First-principles data

compound	space group	case	functional	remark	highest-frequency Γ mode without LO–TO splitting [cm⁻¹]	lab value
ZrCdGa2	P4/mmm, No. 123	-	HSE06	without LO-TO splitting	214	-
Ni2Pt2Al	C2/m, No. 12	-	MACE-MPA-0 (machine-learned potential)	without LO-TO splitting	279	-
MoPt4	I4/m	+1% biaxial strain in the (001) plane	PET-OMat-S (machine-learned potential)	without LO-TO splitting	162	-
ZnAg2SnTe4	I-42m	-	PBEsol	without LO-TO splitting	186	-
AgSn2	R-3m	-	PBEsol	without LO-TO splitting	122	-
MgAgF4	I4/mcm, No. 140	-	r2SCAN	without LO-TO splitting	475	-
CsPbCO3F	P-6m2, No. 187	-	PBEsol	without LO-TO splitting	1410	highest zone-centre phonon 1407 cm⁻¹ (vibrational spectroscopy)
hexagonal-diamond Ge	P63/mmc, No. 194	(11-20) in-plane biaxial strain of +2.4%, no out-of-plane cell relaxation	PBEsol	without LO-TO splitting	276	unstrained Ge (4-layer polytype, P63/mmc): highest zone-centre phonon 299 cm⁻¹ (powder, Raman)
MgBePb2As4	I-4, No. 82	-	PBEsol	without LO-TO splitting	506	-
Sr2BaAl	P4mm, No. 99	-	AM05	without LO-TO splitting	187	-
anatase TiO2	I41/amd	+3% shear strain between [100] and [001]	r2SCAN	without LO-TO splitting	633	unstrained TiO2 (anatase, I41/amd): highest zone-centre phonon 639 cm⁻¹ (powder, Raman)
Ba2Cr2OSe2F2	I4/mmm, No. 139	-	SevenNet-l3i5 (machine-learned potential)	not the ground state; without LO-TO splitting	306	-
Ni3AgN	Pm-3m, No. 221	(001) in-plane biaxial strain of +3%, no out-of-plane cell relaxation	PBEsol	without LO-TO splitting	531	-
ordered Al0.5Ga0.5Sb0.25As0.75	Pmm2, No. 25	biaxial ε∥ = -0.75%, (001) plane	r2SCAN	without LO-TO splitting	382	-
Ni3Zn	P4/mmm, No. 123	-	HSE06	without LO-TO splitting	272	-
NbV3Pd8	C2/m, No. 12	-	PET-OMat-S (machine-learned potential)	without LO-TO splitting	221	-